When Mg3ZnO4 (Cmmm) is calculated with PBEsol, the lowest zone-center optical phonon frequency (negative if imaginary) is 156.4 1/cm, the average κL at 300 K is 18.65 W/mK and the mean phonon thermal conductivity κph at 300 K, excluding phonon-isotope scattering is 19.36 W/mK.

When Pb3Sn2S3Se2 (R3m) (at 0.5 GPa) is calculated with r2SCAN, the cell volume per atom is 26.7 Å^3/atom.

We ran PBEsol on monoclinic GeMg4S3Se2 (Cm) (remark: doubtful) and found that its static dielectric constant is 49.4.

We ran HSE06 on monoclinic Ba2LaNbO6 (C2/m) (under uniaxial strain of +1% in the [010] direction) and found that its calculated energy band gap is 4.57 eV.

We ran r2SCAN on monoclinic CaMoO6Pb2 (C2/m) (remark: without LO-TO splitting) and found that its highest optical phonon frequency at Γ is 770 1/cm.

We ran LDA on triclinic Br6GaRb (P1) and found that its cell volume per atom is 33.9 Å^3/atom.

When Li2AgSbS4 (I-42m) (on the lattice of Li2AgAsS4) is calculated with r2SCAN, the calculated minimum vertical band gap is 1.974 eV.

We ran r2SCAN on tetragonal As4GeHg2Sn (I-4) (remark: doubtful; metallic, and in good metals electrons carry most of the heat; the lattice part leaves out scattering by electrons, so may be too high) and found that its average κL at 300 K is 1.092 W/mK, its c-axis lattice thermal conductivity at 300 K is 0.985 W/mK and its mean phonon thermal conductivity κph at 300 K, excluding phonon-isotope scattering is 1.096 W/mK.

We ran LDA on tetragonal Ge2Si3Sn (I-4m2) (under uniaxial strain of +2.4% in the [001] direction) and found that its strain energy is 3.859 meV atom⁻¹ and its longitudinal stress in uniaxial tension (+) or compression (−) is 2.378 GPa.

We ran r2SCAN on tetragonal CuTiZr2 (P4/mmm) (+3% (100) biaxial strain) (remark: without LO-TO splitting) and found that its highest optical phonon frequency at Γ is 214 1/cm.

When wurtzite cadmium selenide (P6_3mc) is calculated with LDA, the cell volume per atom is 27.6 Å^3/atom. Measurements on CdSe (P63mc) find a volume of 28.05 Å³/atom (diffraction).

When rhombohedral In3Pb2Sb3Sn (R3) is calculated with PBEsol, the cell volume per atom is 29.3 Å^3/atom.